Calculated properties

| formula | space group | case | theory | remark | result | measured |
|---|---|---|---|---|---|---|
| TaZrInGa | P4mm | - | HSE06 | - | computed band gap 0.00 eV | - |
| Hf2Zr2MnFe3 | P4/mmm | 4 + 4 superlattice | r²SCAN | - | net moment 0.58 μB/atom | - |
| Tl2Al2P2SbAs | Pm | 2 + 2 superlattice | PET-OMat-S+D3(BJ) (machine-learned potential) | - | energy of formation -0.01 eV/atom | - |
| rock-salt CaO | Fm-3m | - | MACE-MPA-0+D3(BJ) (machine-learned potential) | - | volume 13.7 Å³/atom | volume 13.95 Å³/atom (298 K, diffraction) |
| UAuSn | P63/mmc | - | HSE06 | - | net moment 0.99 μB/atom | - |
| Hf$_2$ZrN | Cmmm | - | r²SCAN | - | energy of formation -1.05 eV/atom | - |
| AgAu$_6$In | P-6m2 | - | PBEsol | doubtful: the k-mesh, or the interpolation on it, may be too coarse | density of states within about 0.4 eV of the Fermi level 0.273 states/eV per atom | - |
| copper monoxide | P4$_2$/mmc | - | r²SCAN | - | density of states within about 0.4 eV of the Fermi level 0.566 states/eV per atom; shear modulus (Hill average) 24.16 GPa; Young's modulus (Hill average) 69.12 GPa; elastic constant C11 228.2 GPa; elastic constant C12 88.14 GPa; elastic constant C13 139.2 GPa | CuO (C2/c): shear modulus 47 GPa (polycrystal, measured elastic data extrapolated to full density), Young's modulus 125 GPa (polycrystal, measured elastic data extrapolated to full density) |
| NaLiB2C2 | P-6m2 | 2 + 2 superlattice | mBJ | - | mean electron mass 0.42 m_e | - |
| Gd$_2$NiZn$_3$ | Pmm2 | - | v2-sregTM | - | density of states within about 0.4 eV of the Fermi level 0.757 states/eV per atom; spin polarisation near the Fermi level 3.55 %; largest spin moment on one atom 6.898 μB | - |
| TiCoCu | Cmcm | - | r²SCAN | - | lattice constant a 3.014 Å; lattice constant b 12.56 Å; lattice constant c 3.928 Å; density 7.608 g/cm³; mean distance to the nearest neighbour 2.485 Å; mean distance from Co to its 10 nearest neighbours 2.553 Å | - |
| cobalt monosilicide | Pnma | - | HSE06 | - | volume 11.1 Å³/atom | - |
| La$_2$Ir$_3$NiAs$_2$P$_2$ | P-4m2 | m/n superlattice, m = 1, n = 1 | MACE-MPA-0 (machine-learned potential) | - | energy of formation -0.87 eV/atom | - |
| Nb$_2$Fe | I4/mmm | - | PBEsol | - | net moment 0.24 μB/atom | - |
| HgCu2SbS4 | I-42m | - | PET-MAD-S 1.6 (machine-learned potential) | - | energy of formation -0.24 eV/atom | - |
| SnHgSe$_2$ | - | atomically thin sheet, parallel-stacked bilayer, Se on top of Se | r2SCAN+D3(BJ) | doubtful | electron affinity 4.21 eV | - |
| KNaCu$_2$Te$_2$ | P-3m1 | - | optB88-vdW | - | volume 25.9 Å³/atom | - |
| GdScCu4 | Pmma | 1 + 1 superlattice | r²SCAN | - | energy of formation -0.21 eV/atom | - |
| CsRbAgCuTe$_2$ | P-6m2 | m/n superlattice, m = 2, n = 2 | PBEsol | - | hole mass (harmonic mean over directions) 0.168 m_e | - |
| Mg$_2$Ag$_2$AsP | P4/nmm | m/n superlattice, m = 2, n = 2 | PBEsol | - | volume 18.0 Å³/atom | - |
| Hf$_2$HgN | P6$_3$/mmc | - | LDA+SOC | - | density of states within about 0.4 eV of the Fermi level 0.378 states/eV per atom | - |
| Mn$_2$CoGa | F-43m | - | r²SCAN | doubtful: the run may have ended in a false, metastable or unconverged electronic or spin state | density of states within about 0.4 eV of the Fermi level 0.419 states/eV per atom; spin polarisation near the Fermi level 4.31 %; largest spin moment on one atom 3.636 μB | - |
| ZrTiMn$_2$Co$_2$ | P-4m2 | m/n superlattice, m = 2, n = 2 | r²SCAN | doubtful | density of states within about 0.4 eV of the Fermi level 0.761 states/eV per atom; spin polarisation near the Fermi level -27.18 %; shear modulus (Hill average) 69.39 GPa; Young's modulus (Hill average) 172.9 GPa; largest spin moment on one atom 3.027 μB; Poisson's ratio (Hill average) 0.246 | - |
| In$_2$SeS | P4/nmm | m/n superlattice, m = 2, n = 2 | r²SCAN | - | volume 23.8 Å³/atom | - |
| Li2Lu2Pd2SiGe | R3m | 2 + 2 superlattice | HSE06 | - | mean electron mass 0.31 m_e | - |
| SrNi$_2$GaSi | P4/nmm | - | optB88-vdW | - | density of states within about 0.4 eV of the Fermi level 0.670 states/eV per atom | - |
| Ga$_2$TeSe | - | atomically thin sheet, 2L, θ = 180°, Se atop Ga | PBEsol+D3(BJ) | doubtful | ionization energy 4.76 eV | - |
| Ba4PbP | P4/mmm | - | PBEsol | - | volume 41.4 Å³/atom | - |
| BaSrO$_2$ | P-3m1 | m/n superlattice, m = 2, n = 2 | HSE06 | - | volume 18.6 Å³/atom | - |
| TaFe$_2$Ni$_2$Zn | P-4m2 | m/n superlattice, m = 2, n = 2 | HISS | - | net moment 0.99 μB/atom | - |
| La2Y2GePTe2 | Cmm2 | 2 + 2 superlattice | r2SCAN+SOC | - | computed band gap 0.00 eV | - |
| CoNi | P4/nmm | m/n superlattice, m = 2, n = 2 | TM | - | density of states within about 0.4 eV of the Fermi level 1.064 states/eV per atom; spin polarisation near the Fermi level -69.84 %; largest spin moment on one atom 1.719 μB | CoNi (Fm-3m): ordered moment 1.8 μB (for Co, neutron diffraction) |